DFT results

[MACE-MPA-0 (a learned potential that was trained on PBE), at its own relaxed structure and not DFT's] Sc2Al (No. 194): cell volume per atom = 21.2 Å³ per atom
[PET-MAD (a learned potential that was trained on r²SCAN), at its own relaxed structure and not DFT's] B4C (No. 8): cell volume per atom = 7.2 Å³ per atom
[GGA-PBE] PdSe (No. 135): cell volume per atom = 20.5 Å³ per atom [experimental value: volume = 19.50 Å³/atom (153 K, diffraction)]
[r²SCAN] trigonal Te (P3121): cell volume per atom = 36.2 Å³ per atom [experimental value: volume = 33.77 Å³/atom (diffraction)]
[HSE] Ba3ThSe7 (No. 44): cell volume per atom = 31.9 Å³ per atom
[GGA-PBEsol] corundum-type Co4Nb2O9: cell volume per atom = 10.2 Å³ per atom [experimental value: volume = 10.96 Å³/atom (diffraction)]
[rVV10] Fe2As (No. 129): cell volume per atom = 13.3 Å³ per atom [experimental value: volume = 13.10 Å³/atom (diffraction)]
[PBE0] Na2Zn3(SeO3)4 (C2/c): cell volume per atom = 14.8 Å³ per atom [experimental value: volume = 14.16 Å³/atom (293 K, diffraction)]
[vdW-DF3-opt2] BaMgF4 (Cmc21): cell volume per atom = 14.6 Å³ per atom [experimental value: volume = 14.53 Å³/atom (250 K, diffraction)]
[LAK] HfAg (No. 129): cell volume per atom = 20.5 Å³ per atom
[GGA-PBEsol] Sc5Si3 (P63/mcm): cell volume per atom = 19.1 Å³ per atom
[PET-OMATPES (a learned potential that was trained on r²SCAN), at its own relaxed structure and not DFT's] B33 ZrNi: cell volume per atom = 16.6 Å³ per atom [experimental value: volume = 16.65 Å³/atom (diffraction)]
[revPBE] NH6AsO4 (No. 122): cell volume per atom = 10.6 Å³ per atom [experimental value: volume = 9.53 Å³/atom (diffraction)]
[LDA] K2AgVS4 (No. 70): cell volume per atom = 23.4 Å³ per atom [experimental value: volume = 26.18 Å³/atom (diffraction)]
[r²SCANh] hexagonal VB2: cell volume per atom = 7.7 Å³ per atom [experimental value: volume = 7.82 Å³/atom (diffraction)]
[vdW-DF-cx] orthorhombic VIr: cell volume per atom = 13.4 Å³ per atom [experimental value: volume = 13.67 Å³/atom (diffraction)]